{"formula": "monoclinic K3TaNb2O9", "sg": "Cm, #8", "xc": "DFT-PBE", "remark": "doubtful: it includes the strain energy of another functional's geometry", "E_form [eV/atom]": -2.58}
{"formula": "hexagonal boron nitride", "sg": "P-6m2, #187", "xc": "DFT (LDA)", "lowest zone-center optical phonon frequency (negative if imaginary) [cm^-1]": 61.72}
{"formula": "tetragonal SrAl2TiO6", "sg": "P4/mmm, #123", "xc": "HSE03", "calculated min. direct gap [eV]": 1.500}
{"formula": "monoclinic Cu2PbO2", "sg": "C2/c, #15", "experimental value": "volume = 15.08 Å³/atom (diffraction)", "xc": "DFT-r2SCAN", "average volume per atom [Å³ per atom]": 15.1}
{"formula": "monoclinic GeSi4C5", "sg": "Cm, #8", "case": "at 8 GPa", "xc": "DFT-PBE", "d_max from Si to its first coordination shell [Å]": 1.888, "ΔV/V0 [%]": -3.540}
{"formula": "orthorhombic YSc2In2N5", "sg": "Immm, #71", "case": "-2% biaxial strain in the (100) plane", "xc": "DFT-PBEsol", "harmonic average of the effective mass of holes over crystal directions [m_0]": 0.594, "ΔE vs. the undeformed cell [meV/atom]": 13.24, "mean in-plane stress (negative in compression) [GPa]": -8.544}
{"formula": "NaCl-type hafnium(IV) carbide", "experimental value": "bulk modulus = 241 GPa (298 K)", "xc": "DFT-PBE", "B0 [GPa]": 241}
{"formula": "trigonal ZrSiC2", "sg": "P3m1, #156", "xc": "RPBE", "E_form [eV/atom]": -0.11}
{"formula": "tetragonal LiAgCl2", "sg": "P4/mmm, #123", "xc": "GW (G0W0 from PBE)", "calculated min. direct gap [eV]": 5.275}
{"formula": "zinc blende gallium monoarsenide", "xc": "DFT-PBEsol", "remark": "doubtful: it includes the strain energy of another functional's geometry", "total energy per atom referenced to the wurtzite (B4) structure [meV/atom]": -12.04}
{"formula": "WSeTe", "case": "2D sheet", "xc": "DFT (LDA)", "ionization potential (IP) [eV]": 5.12}
{"formula": "tetragonal FePtPd6", "sg": "P4/mmm, #123", "xc": "EAM (force field)", "arithmetic mean of the Voigt and Reuss shear moduli [GPa]": 60.15, "Young's modulus (Voigt–Reuss–Hill average) [GPa]": 164.1, "C11 [GPa]": 251.4, "C12 [GPa]": 178.1, "C13 [GPa]": 177.2, "C33 [GPa]": 242.5}
{"formula": "SbAsSeTe2", "case": "2D sheet", "xc": "DFT-HSE06", "remark": "doubtful", "ionization potential (IP) [eV]": 4.99}
{"formula": "orthorhombic osmium diboride", "sg": "Pmmn, #59", "case": "at 12 GPa", "experimental value": "OsB2 (orthorhombic, Pmmn) at ambient pressure: band gap = 0 eV (metallic, no gap)", "xc": "DFT-PBEsol", "calculated Eg [eV]": 0.00}
{"formula": "monoclinic GeVN2F2", "sg": "Pm, #6", "xc": "PET-OMat-S (machine-learned potential)", "average volume per atom [Å³ per atom]": 11.6}
{"formula": "HAlO2", "sg": "Pa-3", "experimental value": "HAlO2 (diaspore, Pnma): density = 3.4 g/cm³ (specific gravity)", "xc": "DFT-PBEsol", "density [g/cm3]": 3.682, "mean nearest-neighbor separation [Å]": 1.379, "a-axis length [Å]": 4.765, "⟨d⟩ from the Al site to its 6 NNs [Å]": 1.954}
{"formula": "orthorhombic YSc2InN4", "sg": "Pmmm, #47", "case": "+2% biaxial strain in the (100) plane", "xc": "MACE-MPA-0 (machine-learned potential)", "ΔE vs. the undeformed cell [meV/atom]": 11.85, "mean in-plane stress (negative in compression) [GPa]": 7.210}
{"formula": "tetragonal LiAg2PS4", "sg": "I-42m, #121", "xc": "PET-OMat-S (machine-learned potential)", "remark": "without LO-TO splitting", "highest Γ-point phonon frequency [cm^-1]": 479}
{"formula": "PbBi2HfO6", "sg": "R3", "case": "on the lattice of PbBi2TiO6", "xc": "DFT (LDA)", "remark": "doubtful", "me* [m_0]": 0.96}
{"formula": "orthorhombic RuCo5", "sg": "Amm2, #38", "case": "+1.5% biaxial strain in the (100) plane", "xc": "DFT-PBE", "total magnetic moment per atom [μ_B/atom]": 1.19}
{"formula": "413 MAX phase Ti4AlN3", "case": "+0.8% biaxial strain in the (0001) plane", "experimental value": "unstrained Ti4AlN3 (P63/mmc): volume = 11.33 Å³/atom (diffraction)", "xc": "CHGNet 0.3.0 (machine-learned potential)", "average volume per atom [Å³ per atom]": 11.5}
{"formula": "cubic Sn5C3", "sg": "P-43m, #215", "xc": "DFT-PBE", "Poisson's ratio (Voigt–Reuss–Hill average)": 0.306, "Vickers hardness (empirical model) [GPa]": 5.330, "vL (polycrystal) [km/s]": 4.488, "transverse wave speed cT in a polycrystalline solid [km/s]": 2.374, "Debye temperature (elastic) [K]": 287.0}
{"formula": "cubic Tl2TeCl6", "sg": "Fm-3m, #225", "case": "+1.5% biaxial strain in the (001) plane", "xc": "HSE06@PBE", "calculated min. direct gap [eV]": 3.357}
{"formula": "RbNaF2", "sg": "R-3m", "xc": "SevenNet-0+D3(BJ) (machine-learned potential)", "lowest zone-center optical phonon frequency (negative if imaginary) [cm^-1]": 104.4}
{"formula": "rhombohedral SnSiGe2", "sg": "R3m, #160", "case": "+1% biaxial strain in the (10-10) plane", "xc": "GFN1-xTB (tight binding)", "ΔE vs. the undeformed cell [meV/atom]": 1.804, "mean in-plane stress (negative in compression) [GPa]": 1.110}
{"formula": "rhombohedral W3Nb4", "sg": "R-3m, #166", "xc": "DFT-PBEsol", "density [g/cm3]": 12.76, "mean nearest-neighbor separation [Å]": 2.725, "a-axis length [Å]": 3.038, "unit cell dimension c [Å]": 45.07, "⟨d⟩ from the Nb site to its 12 NNs [Å]": 2.923}
{"formula": "trigonal InScO3", "sg": "P3m1, #156", "xc": "WC", "remark": "without LO-TO splitting", "highest Γ-point phonon frequency [cm^-1]": 557}
{"formula": "cubic ZrNi3", "sg": "Pm-3m, #221", "xc": "SevenNet-l3i5 (machine-learned potential)", "lowest zone-center optical phonon frequency (negative if imaginary) [cm^-1]": 139.6}
{"formula": "AlN", "sg": "F-43m", "experimental value": "AlN (wurtzite, P63mc): bulk modulus = 208 GPa (powder, high-pressure XRD)", "xc": "optB88-vdW", "B0 [GPa]": 189}
{"formula": "orthorhombic In4PAs3", "sg": "Pmm2, #25", "xc": "DFT (LDA)", "average volume per atom [Å³ per atom]": 26.5}
{"formula": "monoclinic InGa2AlP4", "sg": "Pm, #6", "xc": "rSCAN", "me* [m_0]": 0.32}
{"formula": "L12 Pt3Zn", "sg": "Pm-3m, #221", "case": "+3% uniaxial strain along [001]", "xc": "DFT-PBEsol", "remark": "doubtful", "average Fermi velocity [10⁵ m/s]": 4.062}